First-principles data

In$_2$GaSbAs$_2$(11-20) surface [#156], 8.8 Å film by HSE06 => electron affinity 3.80 eV
ferroelectric LiTaO$_3$(11-20) surface, 10.3 Å film by PBE0@PBE => electron affinity 2.34 eV
GeBiInTe$_4$ [#160], sheet, 2 layers by PBE+rVV10L (remark: doubtful) => electron affinity 4.55 eV
CrCl$_3$ [#12], sheet, 2 layers by rev-vdW-DF2 => electron affinity 5.05 eV
MoCrO$_5$S [#6], sheet, 2 layers by r²SCAN+rVV10 (remark: doubtful) => electron affinity 7.21 eV
chalcopyrite MgSiN$_2$(110) surface, 11.4 Å film by PBE => electron affinity 2.61 eV
SrF$_2$, (110) film, about 8 Å thick by r²SCAN+SOC => electron affinity 0.54 eV
LiBaBi(10-10) surface [#189], 21.8 Å film by HSE06@PBE => electron affinity 1.97 eV
MgPb3O4 [I4mm], sheet, 1 layer by vdW-DF-C09 (remark: doubtful) => electron affinity 1.48 eV
CdHgTe$_2$(11-20) surface [#160], 4.6 Å film by HSE06 => electron affinity 3.29 eV
WMoSe4 [Pmmn], sheet, 2 layers by PBE+D3(BJ) => electron affinity 3.84 eV
Tl$_2$CdSnTe$_4$(100) surface [#121], 13.0 Å film by PBE => electron affinity 4.50 eV
GeSe$_2$(010) surface [#43], 21.6 Å film by PBEsol => electron affinity 4.48 eV
β-Ga$_2$O$_3$(100) surface [#12], 18.2 Å film by WC => electron affinity 5.42 eV; vs measured: electron affinity = 4 eV (single crystal, (100) face, photoemission spectroscopy)
Ga8Te3SeS4, sheet by MS2 (remark: doubtful) => electron affinity 3.97 eV
rock-salt PbSe(001) surface, 12.5 Å film by PBE => electron affinity 3.49 eV; vs measured: PbSe (Fm-3m): electron affinity = 4.2 eV